[rVV10] BiSbSe2Te [P21/m], at 2 GPa: average volume per atom = 29.7 Å3/atom
[HISS] TiW₃ [Fm-3m]: average volume per atom = 15.6 Å3/atom
[GGA-PBEsol] ZnCu₃ [I4/mmm]: average volume per atom = 11.8 Å3/atom
[r²SCAN] Cu₃ZrS₄ [P-43m]: average volume per atom = 21.3 Å3/atom
[HSE06] MgBaSO [Cmcm]: average volume per atom = 20.4 Å3/atom
[HSE06] TiZrW2Si2 [I4mm]: average volume per atom = 16.4 Å3/atom
[HSE06+D3(BJ)] Ti3Sn2S5Se5 [P3m1], at 2 GPa: average volume per atom = 20.0 Å3/atom
[Stillinger-Weber (force field)] Cd₅S₄Se [Cm], +3% strain applied along the [010] axis: average volume per atom = 25.8 Å3/atom
[vdW-DF3-opt2] GeTeSe [P3m1]: average volume per atom = 24.3 Å3/atom
[GGA-PBEsol] LuAl2Si2 [P-3m1], +0.8% biaxial strain in the (0001) plane: average volume per atom = 19.1 Å3/atom
[LDA] ZnSiN2 [R-3m], -0.5% uniaxial strain along [11-20]: average volume per atom = 8.3 Å3/atom
[HSE06] Ta₂SrBa₃O₉ [P-3m1], under biaxial strain of +1.2% in the (10-10) plane: average volume per atom = 15.8 Å3/atom [experiment: unstrained Ta2SrBa3O9 (P63/mmc): volume 16.34 Å³/atom (diffraction)]
[GGA-PBEsol] Sn₂Zn₂Cu₄SeS₇ [Pm]: average volume per atom = 19.8 Å3/atom
[HSE06+D3] ZnPS3 [R-3]: average volume per atom = 20.1 Å3/atom
[r²SCAN] LaAg2Al3 [P6/mmm]: average volume per atom = 19.8 Å3/atom
[GGA-PBEsol] Cs2Hg3Sn2S8 [P-1]: average volume per atom = 29.0 Å3/atom
[r²SCAN] Al₅Rh₄Nb [P4/mmm]: average volume per atom = 13.9 Å3/atom
[PET-OMat-S (machine-learned potential)] MgGeTe₂ [R-3m]: average volume per atom = 27.1 Å3/atom
[GGA-PBEsol] AlO (aluminum(II) oxide) [Imm2]: average volume per atom = 14.6 Å3/atom
[MACE-MPA-0 (machine-learned potential)] CaGe [Cmcm], under biaxial strain of -3% in the (001) plane: average volume per atom = 23.8 Å3/atom
[TM] Mn2OsSn [F-43m]: average volume per atom = 15.1 Å3/atom
[HSE06] SnPb₂MgS₄ [P2/m]: average volume per atom = 23.9 Å3/atom
[SevenNet-l3i5 (machine-learned potential)] BaCO₃ (barium carbonate) [Ama2]: average volume per atom = 17.5 Å3/atom [experiment: BaCO3 (Pnma): volume 15.19 Å³/atom (diffraction)]
[GGA-PBEsol] Na₂KH₂F [Amm2]: average volume per atom = 15.9 Å3/atom